We ran LAK on BHInO₉P₂Rb (P1̄, no. 2) (remark: doubtful: it includes the strain energy of another functional's geometry) and found that its heat of formation is -2.38 eV/atom.
When the GePtRuSi (100) surface (P2₁, no. 4) (d_slab = 9.6 Å) is calculated with PBEsol, the E_vac − EF is 4.67 eV.
We ran AM05 on the monoclinic Ba₂BiO₆Ta (010) surface (d_slab = 9.0 Å) (remark: doubtful: it includes the strain energy of another functional's geometry) and found that its surface formation energy is 0.97 J/m².
We ran PBE on the chalcopyrite AgGaS₂ (110) surface (I4̄2d, no. 122) (d_slab = 6.1 Å) and found that its average nearest-neighbor distance is 2.321 Å, its film thickness measured between the outermost atomic centers is 4.860 Å and its closest atom–atom distance is 2.212 Å.
We ran LDA on the β1-AlCu₃ (110) surface (Fm3̄m, no. 225) (d_slab = 4.1 Å) (remark: doubtful: it includes the strain energy of another functional's geometry) and found that its surface formation energy is 2.05 J/m².
We ran GFN1-xTB (tight binding) on a neutral sulfur interstitial (Sᵢ) in MoSSe (P3̄m1, no. 164) (36-atom simulation cell) (remark: doubtful: it relaxed to a cell whose proportions differ from the given one's by over 8%) and found that its calculated HOMO-LUMO gap is 0.144 eV.
When gallium incorporated on the germanium sublattice (GaGe) (site 4 of 7) in Ge₇Si₃ (Cm, no. 8) (site fraction 1/21) is calculated with PBE, the calculated HOMO-LUMO gap is 0.000 eV.
When a 2D form of Ge₃H (Br substitution at the outermost H sites) is calculated with PBE, the ionization energy is 5.15 eV.
When palladium aluminum iodide (Pd₅AlI₂) (I4/mmm, no. 139) is calculated with PBE+D3(BJ), the calculated energy band gap is 0.00 eV.
When the CHfNNb (112̄0) surface (R3m, no. 160) (d_slab = 4.8 Å) is calculated with PBE, the surface formation energy is 2.94 J/m².
Measurements on NTi (Fm-3m) find a work function of 3.74 eV (approximate value). We ran PBEsol on the (001) surface plane of osbornite (NTi) (d_slab = 10.6 Å) and found that its E_vac − EF is 3.01 eV.
We ran PBEsol on the C14 Laves phase Cu₃Mg₂Si (101̄0) surface (d_slab = 4.3 Å) and found that its E_vac − EF is 3.94 eV.
We ran PBEsol on the (001) surface plane of tantalum nitride (Ta₄N₅) (I4/m, no. 87) (d_slab = 4.3 Å) and found that its calculated energy band gap is 0.00 eV.
Experiment gives undoped Al4C3 (R-3m) a band gap of 2.3 eV (single crystal, optical absorption). We ran WC on a neutral Al interstitial in rhombohedral Al4C3 (R-3m) (under +1.5% of biaxial strain in the (0001) plane, 49-atom cell) and found that its calculated largest gap near EF is 1.060 eV and its calculated HOMO-LUMO gap is 0.000 eV.
We ran PBEsol on sodium tantalum niobium oxide (Na₂TaNbO₆) (C2, no. 5) (remark: doubtful) and found that its average electron effective mass is 2.15 m₀.
We ran PET-OMAD-S (machine-learned potential) on the face-centered cubic Ru (111) surface (d_slab = 15.4 Å) and found that its surface formation energy is 2.47 J/m².
We ran PBEsol on BiLu₂P (R3̄m, no. 166) and found that its volume per atom is 24.1 Å³ per atom.
We ran optB88-vdW on GaGe₂SbTe₅ (P3m1, no. 156) and found that its DOS within ~0.4 eV of EF is 0.372 states/eV per atom.
When the CuLaOSe (100) surface (P4/nmm, no. 129) (d_slab = 4.1 Å) is calculated with PBE, the E_vac − E_CBM is 2.89 eV.
When the (110) surface of B20 PtAl (P213) (6.9 Å film) is calculated with PET-OMAD-S (machine-learned potential), the surface formation energy is 1.84 J/m².
We ran r²SCAN on the (001) surface plane of molybdenum telluride (MoTe₂) (Pa3̄, no. 205) (d_slab = 13.5 Å) (remark: doubtful: it includes the strain energy of another functional's geometry) and found that its surface formation energy is 0.45 J/m².
We ran LDA on lanthanum gold antimonide (LaAuSb₂) (P4/nmm, no. 129) and found that its heat of formation is -0.81 eV/atom.
When the BaO₂S₂SrZn₂ (010) surface (Amm2, no. 38) (d_slab = 9.6 Å) is calculated with r²SCAN, the surface formation energy is 0.82 J/m².
We ran PBEsol on the neutral antimony vacancy (VSb) (next to 6 Te) in a sheet of Sb₂SeTe₂ (35-atom simulation cell) and found that its calculated largest gap near EF is 0.807 eV and its calculated HOMO-LUMO gap is 0.000 eV.